K<sub>4</sub>Rb<sub>4</sub>SeS<sub>3</sub> (space group Pm, No. 6) by optB88-vdW (remark: doubtful: it includes the strain energy of another functional's geometry) → heat of formation -1.26 eV/atom
Li<sub>4</sub>Se<sub>3</sub>S (space group P3m1, No. 156) by HSE → mean atomic volume 18.6 A^3/atom
CdRbPO<sub>4</sub> (space group I-4, No. 82) by GGA-PBEsol → heat of formation -2.02 eV/atom
c-boron monoarsenide, -1.5% uniaxial deformation along [001] by GFN1-xTB (tight binding) (remark: without LO-TO splitting) → highest optical phonon frequency at Γ 710 cm-1 [expt.: unstrained BAs (zinc blende, F-43m): highest zone-centre phonon 698 cm⁻¹ (single crystal, 294 K, Raman spectroscopy)]
Sn<sub>8</sub>Cu<sub>2</sub>AuIn (space group I4/mmm, No. 139) by r²SCAN → cell length a 6.568 Å, c-axis lattice parameter 13.90 Å, density 7.688 g/cm³, mean nearest-neighbour distance 2.844 Å
SnSi<sub>2</sub> (space group I4<sub>1</sub>/amd, No. 141) by GGA-PBEsol → minimum optical phonon frequency ω<sub>min</sub> at the Γ point (imaginary modes negative) 68.04 cm-1, direction-averaged lattice contribution to the thermal conductivity at 300 K 36.77 W/m-K, phonon thermal conductivity κ<sub>ph</sub> in the plane normal to c at 300 K 42.09 W/m-K, c-axis phonon thermal conductivity κ<sub>ph</sub> at T = 300 K 26.13 W/m-K, mean phonon thermal conductivity κ<sub>ph</sub> at 300 K, excluding phonon-isotope scattering 41.36 W/m-K
zinc germanium dinitride (ZnGeN<sub>2</sub>) (space group P6<sub>3</sub>/mmc, No. 194) by HSE → mean atomic volume 13.7 A^3/atom [expt.: ZnGeN2 (Pna21): volume 11.40 Å³/atom (diffraction)]
Ag<sub>2</sub>B<sub>2</sub>Te<sub>2</sub>SSe (space group C2, No. 5) by r²SCAN → mean atomic volume 20.7 A^3/atom
MoInO<sub>4</sub>F (space group C2/m, No. 12), at p = 3 GPa by PET-OMAD-S (machine-learned potential) → mean atomic volume 14.8 A^3/atom
indium metal (In) (space group Cmcm, No. 63) by GGA-PBEsol (remark: doubtful: the k-mesh, or the interpolation on it, may be too coarse) → cell length a 3.535 Å, unit cell dimension b 5.522 Å, c-axis lattice parameter 5.280 Å
Co<sub>4</sub>Ni<sub>3</sub>Ge<sub>2</sub> (space group P-3m1, No. 164) by GGA-PBEsol (remark: without LO-TO splitting) → highest optical phonon frequency at Γ 291 cm-1
Al<sub>2</sub>CuPtAg<sub>2</sub> (space group C2, No. 5) by PET-OMat-S (machine-learned potential) (remark: doubtful: the cells may differ in a second way, such as a distortion that only some of them made, so their differences needn't come from the stated change) → mean atomic volume 15.7 A^3/atom
Sn<sub>4</sub>EuCa (space group P2/m, No. 10) by HISS (remark: doubtful: it relaxed to a cell whose proportions differ from the given one's by over 8%) → net magnetic moment μ 1.17 Bohr magnetons per atom
Ca2Mg4Te3S3 (space group C2/m) by PET-OMAD-S (machine-learned potential) → heat of formation -1.33 eV/atom
Ba<sub>4</sub>SSe<sub>3</sub> (space group P4/mmm, No. 123) by HSE03 → theoretical smallest direct gap 2.632 eV, hole effective mass (harmonic mean over directions) 0.528 m0, shear modulus (VRH average) 23.21 GPa, Hill-averaged Young's modulus 58.13 GPa, elastic tensor component C<sub>11</sub> 68.23 GPa, elastic tensor component C<sub>12</sub> 33.75 GPa
HgCaCl<sub>2</sub> (space group R-3m, No. 166), strained +1.12% in shear between [0001] and [11-20] by r²SCAN (remark: without LO-TO splitting) → highest optical phonon frequency at Γ 267 cm-1